Formula; Space group; System; Theory; Remark; Result; experiment
wurtzite AlN; P63mc; at 2.5 GPa; DFT (PBEsol); -; "lattice constant a 3.103 Å; lattice constant c 4.966 Å; density 3.287 g/cm³; mean distance to the nearest neighbour 1.885 Å; shortest distance from N to its first shell of neighbours 1.885 Å; longest distance from N to its first shell of neighbours 1.897 Å"; "AlN (P63mc) at ambient pressure: a = 3.11, c = 4.98 Å (bulk); AlN (wurtzite, P63mc) at ambient pressure: density = 3.26 g/cm³ (300 K)"
hexagonal W₃ZrS₄Se₄; P-6m2, No. 187; -2.4% isotropic strain within the (0001) plane; PBE+D3(BJ); -; "lattice constant a 3.199 Å; lattice constant c 25.33 Å; density 8.037 g/cm³; mean distance to the nearest neighbour 2.502 Å; shortest distance from W to its first shell of neighbours 2.416 Å; longest distance from W to its first shell of neighbours 2.522 Å"; -
monoclinic InBAl₂As₄; Pm, No. 6; -; DFT (LDA); -; "lattice constant a 5.581 Å; lattice constant b 3.851 Å; lattice constant c 7.780 Å; density 4.760 g/cm³; mean distance to the nearest neighbour 2.279 Å; β of the conventional cell 90.09 °"; -
rhombohedral Sb; R-3m; +0.5% uniaxial strain along [11-20]; DFT (PBE); -; "lattice constant a 4.377 Å; lattice constant c 11.47 Å; density 6.353 g/cm³; mean distance to the nearest neighbour 2.952 Å; shortest distance from Sb to its first shell of neighbours 2.952 Å; longest distance from Sb to its first shell of neighbours 2.958 Å"; "unstrained Sb (R-3m): density = 6.7 g/cm³ (cast); unstrained Sb (rhombohedral, R-3m): a = 4.307, c = 11.273 Å (hexagonal axes)"
GeSiCSn; Pmm2; -; DFT (PBEsol); -; "lattice constant a 3.238 Å; lattice constant b 3.970 Å; lattice constant c 5.552 Å; density 5.385 g/cm³; mean distance to the nearest neighbour 2.114 Å"; -
monoclinic Ag₂InGaTe₄; C2, No. 5; -; DFT (LDA); -; "lattice constant a 8.882 Å; lattice constant b 12.35 Å; lattice constant c 6.281 Å; density 6.205 g/cm³; mean distance to the nearest neighbour 2.663 Å"; -
monoclinic LiLa₃MnO₇; P2₁/m, No. 11; -; PBE+U; -; "lattice constant a 5.557 Å; lattice constant b 5.434 Å; lattice constant c 10.51 Å; β of the conventional cell 105.3 °"; -
rhombohedral In₂SeS; R3m, No. 160; pressurized to 4 GPa; PBE+D3(BJ); -; "lattice constant a 3.848 Å; lattice constant c 23.35 Å; density 5.668 g/cm³; mean distance to the nearest neighbour 2.554 Å; shortest distance from S to its first shell of neighbours 2.512 Å; longest distance from S to its first shell of neighbours 2.512 Å"; -
Hf₂ZrSe₆; -; free-standing 2D crystal; DFT (PBEsol); -; "lattice constant a 3.735 Å; lattice constant b 19.29 Å; mean distance to the nearest neighbour 2.655 Å; height between the outermost atoms 3.151 Å"; -
triclinic CuMnMo₂O₈; P-1, No. 2; -; PBE+U; -; "lattice constant a 6.541 Å; lattice constant b 7.039 Å; lattice constant c 7.673 Å"; -
trigonal Cd₃Zn₃Se₂Te₄; P3m1, No. 156; -; DFT (PBE); -; "lattice constant a 4.411 Å; lattice constant c 21.69 Å; density 5.459 g/cm³; mean distance to the nearest neighbour 2.646 Å; shortest distance from Te to its first shell of neighbours 2.658 Å; longest distance from Te to its first shell of neighbours 2.846 Å"; -
trigonal Zn₄S₃O; P3m1, No. 156; -; DFT (PBEsol); -; "lattice constant a 3.660 Å; lattice constant c 11.89 Å; density 4.499 g/cm³; mean distance to the nearest neighbour 2.182 Å; shortest distance from Zn to its first shell of neighbours 1.953 Å; longest distance from Zn to its first shell of neighbours 2.311 Å"; -
tetragonal Ag₃NiO₃; P4₂/mnm, No. 136; -; PBE+U; -; "lattice constant a 9.070 Å; lattice constant c 4.390 Å"; -
orthorhombic copper zinc silicon sulfide; -; -2.4% isotropic strain within the (001) plane; DFT (PBEsol); -; "lattice constant a 7.109 Å; lattice constant b 6.220 Å; lattice constant c 6.188 Å; density 4.234 g/cm³; mean distance to the nearest neighbour 2.181 Å; shortest distance from S to its first shell of neighbours 2.128 Å"; "Cu2ZnSiS4 (Pmn21): a = 7.437, b = 6.4, c = 6.139 Å (296 K, diffraction, on the paper's own axes); unstrained Cu2ZnSiS4 (orthorhombic, Pmn21): density = 3.964 g/cm³ (calculated from X-ray cell)"
willemite-II silicon nitride; I-43d, No. 220; pressurized to 5 GPa; DFT (PBE); -; "lattice constant a 6.447 Å; density 3.478 g/cm³; mean distance to the nearest neighbour 1.745 Å; shortest distance from N to its first shell of neighbours 1.745 Å; longest distance from N to its first shell of neighbours 1.745 Å; change in volume -1.897 %"; Si3N4 (phase not stated) at ambient pressure: density = 3.187 g/cm³ (polycrystal, CVD, pore-free, 0.4 wt% C and 0.2 wt% O impurities)
tetragonal Nd₂NiO₄; I4/mmm, No. 139; pressurized to 6 GPa; DFT (PBE); not the ground state; "lattice constant a 3.737 Å; lattice constant c 12.34 Å; density 7.923 g/cm³; mean distance to the nearest neighbour 2.076 Å; shortest distance from Nd to its first shell of neighbours 2.266 Å; longest distance from Nd to its first shell of neighbours 2.688 Å"; Nd2NiO4 (I4/mmm) at ambient pressure: a = 3.854, c = 12.214 Å (diffraction)
tetragonal yttrium niobate (YNbO₄); P-4m2, No. 115; pressurized to 3 GPa; DFT (PBEsol); -; "lattice constant a 3.542 Å; lattice constant c 5.306 Å; density 6.134 g/cm³; mean distance to the nearest neighbour 2.086 Å; shortest distance from O to its first shell of neighbours 2.013 Å; longest distance from O to its first shell of neighbours 2.546 Å"; YNbO4 (β-fergusonite, C2/c) at ambient pressure: density = 5.57 g/cm³ (calculated from cell)
rhombohedral MgNiTi₂O₆; R3, No. 146; pressurized to 7.5 GPa; DFT (PBEsol); -; "lattice constant a 4.969 Å; lattice constant c 13.52 Å; density 4.736 g/cm³; mean distance to the nearest neighbour 1.885 Å; shortest distance from Ti to its first shell of neighbours 1.855 Å; longest distance from Ti to its first shell of neighbours 2.075 Å"; -
tetragonal Y₂AuCuSb₄; P-4m2, No. 115; +2% isotropic strain within the (001) plane; DFT (PBEsol); -; "lattice constant a 4.380 Å; lattice constant c 9.588 Å; density 8.352 g/cm³; mean distance to the nearest neighbour 2.951 Å; shortest distance from Cu to its first shell of neighbours 2.765 Å; longest distance from Cu to its first shell of neighbours 3.248 Å"; -
orthorhombic HZO (HfZrO₄); Pmmn, No. 59; -; DFT (PBE); -; "lattice constant a 3.612 Å; lattice constant b 3.613 Å; lattice constant c 10.55 Å; density 8.052 g/cm³; mean distance to the nearest neighbour 2.073 Å"; -
NbCoCu; Imma; +2.4% uniaxial strain along [001]; DFT (PBEsol); -; "lattice constant a 4.617 Å; lattice constant b 4.821 Å; lattice constant c 6.917 Å; density 9.292 g/cm³; mean distance to the nearest neighbour 2.485 Å; shortest distance from Cu to its first shell of neighbours 2.309 Å"; -
cubic AgCu₂In; F-43m, No. 216; pressurized to 6 GPa; DFT (r2SCAN); -; "lattice constant a 6.186 Å; density 9.816 g/cm³; mean distance to the nearest neighbour 2.678 Å; mean distance from the In site to its 8 nearest neighbours 2.678 Å"; -
Mn2PAs; Pmn21; -; DFT (PBEsol); -; "lattice constant a 3.231 Å; lattice constant b 5.300 Å; lattice constant c 5.874 Å; density 7.125 g/cm³; mean distance to the nearest neighbour 2.285 Å; shortest distance from As to its first shell of neighbours 2.336 Å"; -
monoclinic HgZn₇Te₈; Pm, No. 6; +3% isotropic strain within the (010) plane; DFT (r2SCAN); -; "lattice constant a 7.781 Å; lattice constant b 4.277 Å; lattice constant c 14.91 Å; density 5.707 g/cm³; mean distance to the nearest neighbour 2.684 Å; shortest distance from Zn to its first shell of neighbours 2.656 Å"; -